1. In2ScAlO6 (space group P4/mmm): PBE energy of formation -1.78 eV per atom
2. 8H-ZnS, biaxial ε∥ = -2%, (0001) plane: LDA mean electron mass 0.18 electron masses [observed: unstrained ZnS (phase not stated): electron mass = 0.28 m_e (300 K)]
3. MgGeO3 (space group R32): rigid-ion Morse (force field) bulk modulus 197 GPa [observed: MgGeO3 (ilmenite, R-3): bulk modulus = 195 GPa]
4. HfGeO4 (space group Cmmm): LDA hole mass (harmonic mean over directions) 1.671 m_e
5. Cd2Zn8S8TeSe (space group Pm), uniaxial strain ε = -0.75% along [100]: PBEsol calculated band gap 0.60 eV
6. BaSrHf2O6 (space group P4/mmm), +2.4% shear deformation between [110] and [001]: r2SCAN mean distance to the nearest neighbour 2.226 Å, shortest distance from Hf to its first shell of neighbours 2.040 Å, longest distance from Hf to its first shell of neighbours 2.095 Å
7. MoWO6 (space group P4/mmm), biaxially strained by +1.5% in the (001) plane, cell otherwise fixed: r2SCAN lowest optical phonon at the zone centre (negative if imaginary) -445.4 cm⁻¹
8. 2H-YCuO2 (space group P63/mmc): PET-OMat-S (machine-learned potential) volume 15.6 Å³ per atom
9. Hf2SnSiO8 (space group I-4m2): MACE-MPA-0 (machine-learned potential) (remark: without LO-TO splitting) top optical phonon 918 cm⁻¹
10. ZrSnSe4 (space group Cmmm), P = 3 GPa: PBEsol calculated band gap 0.00 eV
11. GeSi2 (space group Imm2), +1.6% biaxial strain in the (001) plane, other dimensions held: Tersoff (force field) energy relative to the unstrained cell 6.640 meV/atom, mean in-plane stress, positive in tension 3.082 GPa
12. KLaO2 (space group R-3m), biaxial ε∥ = +3.6%, (10-10) plane: LDA hole mass (harmonic mean over directions) 1.602 m_e, energy relative to the unstrained cell 18.83 meV/atom, mean in-plane stress, positive in tension 4.652 GPa
13. zincblende SiC, biaxial ε∥ = -2%, (001) plane: GW (G0W0@PBE) calculated band gap 2.04 eV [observed: unstrained SiC (3C, F-43m): band gap = 2.2 eV (298 K)]
14. BaSrRuSnO6 (space group I-4): PBE lattice constant a 5.742 Å, lattice constant c 8.240 Å, density 6.609 g/cm³, mean distance to the nearest neighbour 2.155 Å
15. ZrTiO4 (space group Cmmm), biaxial ε∥ = +2%, (001) plane: r2SCAN (remark: doubtful) mean electron mass 0.92 electron masses
16. Li2MgCd (space group P63/mmc): PBEsol (remark: without LO-TO splitting) top optical phonon 381 cm⁻¹
17. SnPtS2Se2 (space group Pm): PBE+D3(BJ) lowest optical phonon at the zone centre (negative if imaginary) 91.21 cm⁻¹
18. GaAl5P2Sb4 (space group Cm), uniaxial strain ε = +3% along [010]: PBEsol longest distance from Al to its first shell of neighbours 2.681 Å, mean transverse strain -0.779 %
19. AlB3N4 (space group Pmm2), P = 4 GPa: HSE06 calculated smallest direct gap 4.087 eV
20. ScInGa2O6 (space group R3): PBEsol volume 10.8 Å³ per atom
21. cubic BaSnO3, biaxial ε∥ = +2%, (111) plane: PBEsol lattice constant a 4.163 Å, density 7.004 g/cm³, mean distance to the nearest neighbour 2.248 Å, shortest distance from Sn to its first shell of neighbours 2.081 Å, longest distance from Sn to its first shell of neighbours 2.081 Å, strain normal to the (111) plane -1.162 % [observed: unstrained BaSnO3 (perovskite type, Pm-3m): density = 7.232 g/cm³ (X-ray cell volume); unstrained BaSnO3 (perovskite, Pm-3m): a = 4.12 Å]
22. SnGeBi2Te5 (space group R3m): AM05 (remark: doubtful: it includes the strain energy of another functional's geometry) energy of formation -0.18 eV per atom
23. Lu4HfO4Se4 (space group C2/m): MACE-MPA-0 (machine-learned potential) (remark: without LO-TO splitting) top optical phonon 592 cm⁻¹
24. HfV4C3 (space group P63/mmc), uniaxial strain ε = +2% along [0001]: optB88-vdW density of states within about 0.4 eV of the Fermi level 0.708 states/eV per atom
25. Zn3SSe2 (space group Cmc21): GLLB-SC mean electron mass 0.14 electron masses
26. SiSn (space group Imm2): r2SCAN bulk modulus 63 GPa
27. HfZr2Ti2N5 (space group R-3m): WC density of states within about 0.2 eV of the Fermi level 0.375 states/eV per atom
28. CoNi3GeSi3 (space group Pm), +2% biaxial strain in the (010) plane: r2SCAN volume 12.2 Å³ per atom
29. InNiPdSn (space group P3m1): PBEsol volume 19.6 Å³ per atom
30. alpha-PbO2-type SiO2, P = 8 GPa: PBE+D3 (remark: doubtful: it includes the strain energy of another functional's geometry) enthalpy relative to the Pa-3 structure -298.1 meV/atom
31. Fe4Co3Pt (space group Cmmm): EAM (force field) volume 11.4 Å³ per atom
32. Hf3TiC4 (space group Cmmm), +4.5% shear deformation between [010] and [100]: PBE density of states within about 0.2 eV of the Fermi level 0.143 states/eV per atom, energy relative to the unstrained cell 12.58 meV/atom, shear stress 7.457 GPa